Task: estimate the r2SCAN0 result for cubic perovskite KNbO₃.
Answer: theoretical minimum vertical gap between the valence and conduction bands 4.64 eV

Q: What does QSGW with the vertex give for Sr2PbO4-type Cd₂O₄Sn (geometry: r2SCAN)?
A: The theoretical minimum vertical gap between the valence and conduction bands is 3.07 eV.

Task: estimate the r2SCAN0 result for B₃Ba₅FO₉ [Pnma, no. 62].
Answer: theoretical minimum vertical gap between the valence and conduction bands 6.71 eV
As measured, B3Ba5FO9 (Pnma) has an optical gap of 5.42 eV (orthorhombic, Sr5(BO3)3F type, single crystal, 80 K, optical absorption).

Task: estimate the G0W0@r2SCAN result for AsNaSe₂ [Pbca, no. 61] (based on the r²SCAN-rVV10 crystal structure).
Answer: theoretical minimum vertical gap between the valence and conduction bands 2.02 eV
Experiment gives AsNaSe2 (gamma, monoclinic Pc) a band gap of 1.87 eV (powder, 300 K, diffuse reflectance).

Q: What does G0W0@PBE give for BiCl₆Cs₂Na [Fm-3m, no. 225] (based on the r²SCAN-rVV10 crystal structure)?
A: The theoretical minimum vertical gap between the valence and conduction bands is 6.09 eV.

Task: estimate the mBJ result for MgO (geometry: r2SCAN).
Answer: theoretical minimum vertical gap between the valence and conduction bands 7.15 eV
Measurements on it find a band gap of 7.8 eV (direct).

Q: What does G0W0@PBE give for BiITe [P3m1, no. 156] (based on the r²SCAN-rVV10 crystal structure)?
A: The theoretical minimum vertical gap between the valence and conduction bands is 1.75 eV.
Experiment gives BiITe (P-3m1) a band gap of 0.38 eV.

Q: What does hybrid DFT (HSE06) give for omeiite (As₂Os)?
A: The theoretical minimum vertical gap between the valence and conduction bands is 1.63 eV.

Task: estimate the r2SCANh result for Ba₂O₈V₂Zn [P2₁/c, no. 14].
Answer: theoretical minimum vertical gap between the valence and conduction bands 4.89 eV

Q: What does PBE0 give for RbPSe6 [Pca21] (on the r2SCAN+rVV10 structure)?
A: The theoretical minimum vertical gap between the valence and conduction bands is 3.35 eV.

Q: What does PBE0 give for Na₂O₁₂Se₄Zn₃ [C2/c, no. 15] (geometry: r2SCAN)?
A: The theoretical minimum vertical gap between the valence and conduction bands is 6.00 eV.

Task: estimate the G0W0@r2SCAN result for Bi₂CdS₄ [C2/m, no. 12] (based on the r²SCAN-rVV10 crystal structure).
Answer: theoretical minimum vertical gap between the valence and conduction bands 2.22 eV